PBEsol+SOC gives MnCaF6 (#148) a largest single-site spin moment (m_max) of 2.668 μB and a maximum on-site orbital magnetic moment (absolute value) of 0.025 μB.
PBEsol gives CuSrLiF6 (#149) (uniaxial [1-100] strain of +2.25%, laterally clamped) a largest single-site spin moment (m_max) of 1.127 μB, a total energy per atom referenced to zero strain of 1.823 meV atom⁻¹ and a stress along the uniaxial loading direction (positive for tension) of 1.945 GPa.
r2SCAN+rVV10 gives CoGaK2O4 (#6) a largest single-site spin moment (m_max) of 1.708 μB.
r2SCAN+rVV10 gives wolframite-type MoNiO4 (#13) (remark: not the ground state) a largest single-site spin moment (m_max) of 1.642 μB. As measured, MoNiO4 (C2/m) has an ordered moment of 1.45 μB (for Ni, 1.5 K, neutron powder diffraction).
PBEsol gives CoMnO3 (R3) (remark: doubtful: a reported test of magnetic order or of stability may not show what is said of it) a largest single-site spin moment (m_max) of 2.028 μB.
B1WC predicts that GdTlS2 (R-3m) has a largest single-site spin moment (m_max) of 6.846 μB.
HISS gives V2MgBr6 (#12) (at the lattice parameters of MgV2Cl6) a largest single-site spin moment (m_max) of 2.686 μB.
mTASK gives BaSrCrTaO6 (F-43m) (at 2 GPa) (remark: not the ground state) a largest single-site spin moment (m_max) of 3.020 μB.